DFT results

Formula	Space group	Functional	Volume [Å³ per atom]	measured
beta-Zn3As2O6	-	r2SCAN	15.4	volume = 15.22 Å³/atom (120 K, diffraction)
Al2 Ce1 Ge2	P-3m1, #164	r2SCAN	22.0	-
Ag2 Ba1 Mg1 Zn1	Imm2, #44	r2SCAN	24.6	-
ordered Ta1.5Nb1.5Ru	Immm, #71	r2SCAN	16.8	-
As1 Rb3 Se16	Fd-3, #203	r2SCAN+rVV10	28.9	-
Ag1 Al3 Pd12	P4/mmm, #123	r2SCAN	14.8	-
SrCaAu3	Cmcm	r2SCAN	25.5	-
Fe1 Ni2 Y1	P63/mmc, #194	r2SCAN	16.2	-
Ni4 Sc2 Zn3	Cmce, #64	r2SCAN	14.0	-
PbMn2F8	I-42m	r2SCAN+U	13.5	-
Ga2 In1 Sr2	P4/mbm, #127	r2SCAN	28.2	-
As3 Au1 Ir4 La2	P-4m2, #115	r2SCAN	19.0	-
Ca2 Pd4 Sn3	Cmce, #64	r2SCAN	20.7	-
ScMg5Ga6	Immm	r2SCAN	18.3	-
Pd2 Sn2 Sr1	P21/m, #11	r2SCAN	23.3	-
Pd1 Ti2 Zn2	Cmmm, #65	r2SCAN	15.2	-
C16H16HgN2O8S2	P-1, #2	r2SCAN+rVV10	10.1	volume = 10.72 Å³/atom (293 K, diffraction)
Ba8AsP3I4	R-3m	r2SCAN+rVV10	40.2	-
Co1 Ni2 Rh1 Sc4	R-3m, #166	r2SCAN	16.0	-
Cu1 Ru2 Zn9	P4/mmm, #123	r2SCAN	13.4	-
Pd4Sb	I4/m	r2SCAN	15.9	-
Cs2 O5 Te2	Pbca, #61	r2SCAN	22.0	-
Br8 Cs3 Hg2 Tl1	P-3m1, #164	r2SCAN+rVV10	40.2	-
La3AgSn	C2/m	r2SCAN	31.2	-